DFT results

We ran r2SCAN on K2Na6Mg7ZnH24 (R-3) and found that its mean atomic volume is 11.3 Å³ per atom. When ordered In0.5Ga0.5Te (R3m) is calculated with r²SCAN+rVV10, the mean atomic volume is 43.5 Å³ per atom. When Ba3Sc10Ru8 (P4/mmm) is calculated with r2SCAN, the mean atomic volume is 25.8 Å³ per atom. Experiment gives InPO4 (Cmcm) a volume of 11.75 Å³/atom (diffraction). When InPO4 (Imma) is calculated with r2SCAN, the mean atomic volume is 14.0 Å³ per atom.